Computed values

the RPA on formation and cohesion (on r²SCAN's orbitals) gives SnO₂ (#122) a cohesive energy by the RPA of 4.20 eV per atom. Experimentally, SnO2 (P42/mnm) has a cohesive energy of 1381.1 kJ/mol (enthalpy of atomisation at 298.15 K).

diffusion Monte Carlo on cohesion (with LDA's fixed nodes, against r²SCAN+rVV10) gives SiP (#12) a correction by diffusion Monte Carlo to the cohesive energy of -0.18 eV per atom.

HSE06 gives MgZrN₂ (#141) a computed least direct gap of 1.60 eV.

r2SCAN predicts that NiPtSi₂ (#11) has a density of 9.51 g/cm³, an energy above competing phases of -7 meV/atom, a cohesive energy of 5.51 eV/atom and a states at Fermi level of 0.34 per eV per atom.

r²SCAN+rVV10 gives a (0 0 1)-oriented GdZrF₇ surface (#4) a surface energy of 0.37 J/m2.

r²SCAN+rVV10 predicts that anti-K2NiF4-type Sr₄Sb₂O has a density of 4.79 g/cm³, an energy above competing phases of -78 meV/atom and a cohesive energy of 4.16 eV/atom.

GW (G₀W₀@HSE06) predicts that AlSiCN (#156) has a computed band gap of 5.18 eV.

r2SCAN gives Y2SeS2 (Pnma) a net magnetic moment of 0.00 μB/atom.

r²SCAN+rVV10 predicts that zinc-blende AlSb has a density of 4.23 g/cm³, an energy above competing phases of -238 meV/atom and a cohesive energy of 3.51 eV/atom. In the lab, it shows a density of 4.26 g/cm³ (300 K) and a cohesive energy of 160 kcal/mol (ZnS type, atomization enthalpy at 298 K, thermochemical cycle).

r2SCAN predicts that KSr(CO₃)F (#187) has a volume of 16.0 Å³/atom. As measured, it has a volume of 16.07 Å³/atom (293 K, diffraction).

DD-r²SCANH with spin-orbit coupling predicts that Ga4SnO7 (Pmn21) has a computed band gap of 5.10 eV.

diffusion Monte Carlo on cohesion (with LDA's fixed nodes, against r²SCAN) predicts that alpha-Zr₂N₂S has a correction by diffusion Monte Carlo to the cohesive energy of 0.13 eV per atom.

r2SCAN gives Nd₅Hf₃N₈ (#166) a bulk modulus of 192 GPa.

HSE06 predicts that CuIn₃P₂Te₂ (#115) has a computed least direct gap of 0.75 eV.

r2SCAN gives CaNdNiO₄ (#107) (remark: 4f moments left out) a net magnetic moment of 0.00 μB/atom.

PBEsol gives ordered Zr₀.₇₅Ti₀.₂₅N (#166) a density of 7.01 g/cm³, an energy above competing phases of 37 meV/atom and a states at Fermi level of 0.34 per eV per atom.

r2SCAN predicts that RbKS (Pnma) has a formation energy of -1.25 eV/atom.

HSE06 predicts that popovite (Cu₅O₂(AsO₄)₂) has a net magnetic moment of 0.00 μB/atom.

r2SCAN gives a (1 1 2)-oriented TiCuSi surface (#62) a work function of 4.52 eV.

r²SCAN+rVV10 predicts that Ag₂ZrTeO₆ (#12) has a net magnetic moment of 0.00 μB/atom.

HSE06 predicts that AlSiSe (#166) has a computed least direct gap of 2.41 eV.

r²SCAN+U predicts that Ca2FeIrO6 (P21/c) has a bulk modulus of 176 GPa.

HSE06 gives La₂MgO₄ (#64) a volume of 13.7 Å³/atom.

r2SCAN gives TiPtAl (P63/mmc) a formation energy of -0.98 eV/atom.